According to r²SCAN, a C_N center (site 2 of 4) in Si₂GeN₄ (P2₁/m, monoclinic) (on 1 of 16 sublattice sites) has a calculated maximum bandgap in the neighbourhood of the Fermi energy of 2.426 eV and a calculated HOMO-LUMO energy gap ΔE_HL of 1.286 eV.
At the MACE-MPA-0 (machine-learned potential) level, TiSiN₂O (Cm, monoclinic) shows a bulk modulus K of 97 GPa.
At the MACE-MPA-0+D3(BJ) (machine-learned potential) level, a neutral V_Ga center (site 1 of 2) in 3R-GaSe (+2% biaxial (0001) strain, 28-atom supercell, Se-rich conditions) shows a formation enthalpy of 1.11 eV.
According to DFT-LDA, an atomically thin sheet of 3R-WS₂ (R3m, rhombohedral) (thickness of 2 layers) (remark: doubtful) has an ionisation energy of 5.43 eV. When WS2 (R3m) is measured, the ionisation energy is 5.74 eV (film, 1 layer).
According to PBE+D3(BJ), a neutral Se_S center in MoTaS₂Se₂ (P-6m2, hexagonal) (24-atom supercell) (remark: doubtful) has a density of states within about 0.4 eV of the Fermi energy of 0.381 states/eV per atom.
According to optB86b-vdW, the (100) surface of Cu2Sb-type MnAlGe (P4/nmm, tetragonal) (9.6 Å thick film) has a density of states within about 0.2 eV of the Fermi energy of 0.571 states/eV per atom, a spin polarization near the Fermi level of -15.95 % and a largest on-site spin moment of 2.490 μB.
At the GGA-PBEsol level, the (110) surface of anatase TiO2 (I41/amd) (6.6 Å film) (remark: doubtful: it includes the strain energy of another functional's geometry) shows a specific surface energy of 1.39 J/m². When TiO2 (anatase, I41/amd) is measured, the mean surface energy is 0.74 J/m² (anhydrous surface).
According to GGA-PBEsol, the (10-10) surface of WN (P63mc) (10.0 Å film) has a mean NN distance of 1.982 Å, a film thickness t from the outermost nuclear positions of 8.689 Å and a minimum nearest-neighbour distance of 1.947 Å.
According to TPSS, the (110) surface of ordered Hf₀.₅Zr₀.₅O₂ (I4₁/a, tetragonal) (5.4 Å thick film) has an E_vac − E_CBM of 2.21 eV.
At the GGA-PBEsol level, InGa3O6 (R3) shows a cell length a of 5.130 Å, a lattice parameter c of 13.69 Å, a calculated density of 6.707 g cm⁻³, a mean NN distance of 1.955 Å and a Ga–neighbour distance averaged over the 6 closest atoms of 2.014 Å.
At the vdW-DF-cx level, the (101) surface of Zr₂Si (I4/mcm, tetragonal) (10.3 Å thick film) shows a WF of 3.01 eV.
At the GGA-PBEsol level, a Ga_Ge center (site 2 of 2) in a sheet of GeAsSe (on 1 of 8 sublattice sites) shows a substitutional energy of 0.44 eV.